Within r²SCAN+D3(BJ)-ATM, rhombohedral ordered Ga₀.₇₅Al₀.₂₅P₀.₂₅Sb₀.₇₅ in R3m, no. 160 is found to have a mean atomic volume of 26.5 Å^3/atom.

Within r2SCAN, cubic Ag₇Ir in Fm3̄m, no. 225 is found to have a mean atomic volume of 16.7 Å^3/atom.

orthorhombic Au₂Pd₃Zr in Cmmm, no. 65 ((001)-plane biaxial strain: +2%) was studied in MACE-MPA-0 (machine-learned potential), where its mean atomic volume equals 17.2 Å^3/atom.

monoclinic C₃CdN₆Sr₂ in C2/m, no. 12 was studied in LDA, where its mean atomic volume equals 14.9 Å^3/atom.

Within HSE06, monoclinic H₂K₂STe in Cm, no. 8 is found to have a mean atomic volume of 26.0 Å^3/atom.

Within SevenNet-l3i5 (machine-learned potential), tetragonal Al₄Pt₅W in P4/mmm, no. 123 is found to have a mean atomic volume of 14.8 Å^3/atom.

In the lab, AlRu (Pm-3m) shows a volume of 13.39 Å³/atom (diffraction). Within r²SCAN+SOC, tetragonal AlRu in P4/mmm, no. 123 is found to have a mean atomic volume of 13.3 Å^3/atom.

In experiments on ScTe (P63/mmc), the volume is 24.71 Å³/atom (293 K, diffraction). Within r2SCAN, hexagonal ScTe (scandium monotelluride) in P6₃/mmc, no. 194 is found to have a mean atomic volume of 25.4 Å^3/atom.

As measured, unstrained AgTaO3 (R3c) has a volume of 12.10 Å³/atom (diffraction). monoclinic AgTaO₃ (silver tantalate) in C2/m, no. 12 ((010)-plane biaxial strain: +0.8%) was studied in PET-OMAD-S (machine-learned potential), where its mean atomic volume equals 14.5 Å^3/atom.

AlB2N3 in P63mc was studied in PET-OMat-S (machine-learned potential), where its mean atomic volume equals 7.5 Å^3/atom.

Within HSE06, rhombohedral CIrV₂ in R3m, no. 160 (+1% uniaxial strain parallel to [112̄0]) is found to have a mean atomic volume of 11.2 Å^3/atom.

Within vdW-DF3-opt1, tetragonal AgBa₂O₄Y in P4/mmm, no. 123 is found to have a mean atomic volume of 19.9 Å^3/atom.

Within SOGGA11, rhombohedral InSZr₂ in R3m, no. 160 is found to have a mean atomic volume of 21.4 Å^3/atom.

Measurements on Cu (Fm-3m) find a volume of 11.81 Å³/atom (diffraction). Cu in R-3m was studied in PET-OMAD-S (machine-learned potential), where its mean atomic volume equals 11.3 Å^3/atom.

When Sb2Se3 (Pnma) is measured, the volume is 26.92 Å³/atom (diffraction). Within rVV10, trigonal Sb₂Se₃ (antimony selenide) in P3̄m1, no. 164 is found to have a mean atomic volume of 28.9 Å^3/atom.

Within BEEF-vdW, FeIr7 in Fm-3m (at 15 GPa) (remark: not the ground state) is found to have a mean atomic volume of 13.8 Å^3/atom.